First-principles data

CdBeO2 (Pna21) / r2SCAN+rVV10, averaged at 300 K / mean hole mass: 1.94 mₑ
Cs2Nb2O5S (P-1, No. 2) / r2SCAN+rVV10 / net moment: 0.00 μB per atom
SrCu (P6_3/mmc, No. 194) / r2SCAN+rVV10 / energy of formation: -0.05 eV per atom
LaY2Al4 (Immm, No. 71) / a learned potential, on a structure that the potential relaxed and DFT didn't / volume by a learned potential, on a structure that it relaxed and DFT didn't: 24.11 Å³ per atom / formation energy by a learned potential, on a structure that it relaxed and DFT didn't: -0.489 eV per atom / energy above rivals by a learned potential, on a structure that it relaxed and DFT didn't: 21 meV per atom
CsSnI3 (Cmcm, No. 63), H_i center / the study of a defect in DD-RSH-CAM (on r2SCAN+rVV10's structures) / defect's donor level by DD-RSH-CAM, below the conduction-band bottom: 1.35 eV / defect's acceptor level by DD-RSH-CAM, above the valence-band top: 1.20 eV / defect's deepest level by DD-RSH-CAM, from the nearer band edge: 1.20 eV
CsAuAs4O6 (P6/mmm) / vdW-DF3-opt2 / calculated band gap: 1.50 eV
RePt2Au2 (P-3m1, No. 164) / r2SCAN meta-GGA / volume: 16.0 Å³ per atom
layer of Al2In2As3Sb on +0%-strained AlGa3Sb4, starting with the cation plane / HSE06 with PBE spin-orbit shift and PBE potential alignment (remark: positive if it keeps its carrier in the second material) / valence band offset: 0.374 eV / conduction band offset: -0.534 eV
AgAlSe2 (P3m1, No. 156) / r2SCAN+rVV10 / density: 5.76 g/cm³ / energy above competing phases: 74 meV/atom / cohesive energy: 3.72 eV/atom [experiment: AgAlSe2 (chalcopyrite, I-42d): density 5.07 g/cm³ (X-ray)]
LuPtSn (F-43m) / r2SCAN+rVV10 / net moment: 0.00 μB per atom
Be4P6N12S (I-43m, No. 217) / r2SCAN meta-GGA / Young's modulus: 277 GPa
LaCoSn2 (Cmcm, No. 63) / r2SCAN+rVV10 / net moment: 0.00 μB per atom
PaOI2 (R3m) / r2SCAN+rVV10 (remark: the magnetic order is undecided) / net moment: 0.25 μB per atom
Li2NH (Cmcm, No. 63) / r2SCAN+rVV10 / net moment: 0.00 μB per atom
20 µm of 2H-C, doped to 2.8e16 cm⁻³ / DFT (PBEsol) / energy above the binaries: 22.8 meV per atom
magnesium in Al5Ga31N36 / HSE06 with charge correction, and PBE+U band edges corrected to HSE06 / level above the valence edge: 0.4066 eV / luminescence energy: 2.86 eV
NaPTeO5 (P-1, No. 2) / r2SCAN meta-GGA / net moment: 0.00 μB per atom
NiPtGa (C2/m, No. 12) / r2SCAN meta-GGA / energy of formation: -0.48 eV per atom
CaGa2O4 (P2/c, No. 13) / r2SCAN meta-GGA / volume: 11.8 Å³ per atom [experiment: CaGa2O4 (P21/c): volume 13.29 Å³/atom (diffraction)]
Cu3Al (Pmmn) / r2SCAN meta-GGA / energy of formation: -0.20 eV per atom [experiment: Cu3Al (phase not stated): formation enthalpy -16.8 kcal/mol, or -0.182 eV/atom (298 K)]
RbLa2H2S2 (P-3m1, No. 164) / r2SCAN meta-GGA / net moment: 0.00 μB per atom
Pb2(BF4)F3 (Cm) / HSE06+D3 / volume: 15.4 Å³ per atom
Li2Al2Si3O10 (P-1, No. 2) / HSE06 hybrid DFT / calculated band gap: 7.29 eV
HgIn2S4 (P21/m) / r2SCAN+rVV10 / energy of formation: -0.60 eV per atom